{"compound": "LaCuGa₃", "space_group": "I4mm", "system": "cobalt incorporated on the copper sublattice, 1 in every 5 substituted", "method": "PET-OMat-S (machine-learned potential)", "energy of substitution [eV]": 0.14}
{"compound": "HfTaNbC₃", "space_group": "P3m1", "system": "(112̄0)-oriented surface, film 4.8 angstroms in thickness", "method": "DFT-PBEsol", "work function φ [eV]": 3.91}
{"compound": "hexagonal graphite (C)", "system": "neutral vacancy (site 1 of 2), 48-atom simulation cell, +3% equibiaxial strain parallel to (0001)", "method": "rVV10", "remark": "doubtful: the cell's symmetry or starting geometry may have kept it from a lower structure", "mean radial displacement of the defect's first coordination shell (positive outward) [angstrom]": 0.125, "greatest distance moved by any host atom [angstrom]": 0.125}
{"compound": "AuCu₂AsS₄", "space_group": "P4̄2m", "system": "magnesium incorporated on the gold sublattice, 1 in every 4 substituted", "method": "DFT-PBE", "energy of substitution [eV]": -2.89}
{"compound": "zinc-blende CdTe", "system": "neutral cadmium vacancy, supercell of 32 atoms", "method": "DFT-PBE", "remark": "doubtful: the moment doesn't fit the electron count, so bands are partly filled on this k-mesh", "net μ_spin per cell [μB]": 0.850, "highest spin magnetic moment among all atomic sites [μB]": 0.059}
{"compound": "HfPtSSe3", "space_group": "Pm", "method": "PBE+D3(BJ)", "lattice parameter along the a axis [angstrom]": 5.765, "lattice parameter b [angstrom]": 3.682, "cell parameter along the c axis [angstrom]": 6.041}
{"compound": "PbBr₂", "space_group": "P6₃mc", "system": "two-dimensional (2D) nanosheet, N = 2 layers", "method": "HSE03", "theoretical energy gap [eV]": 3.39, "measured": "bulk PbBr2 (Pnma): optical gap = 3.93 eV (8 K, two-photon excitation spectroscopy)"}
{"compound": "NbP", "space_group": "I41md", "system": "(110) surface, 5.9 Å film", "method": "DFT-PBEsol", "average nearest-neighbour interatomic distance [angstrom]": 2.452, "slab thickness between the outermost nuclei [angstrom]": 4.766, "shortest interatomic contact [angstrom]": 2.363}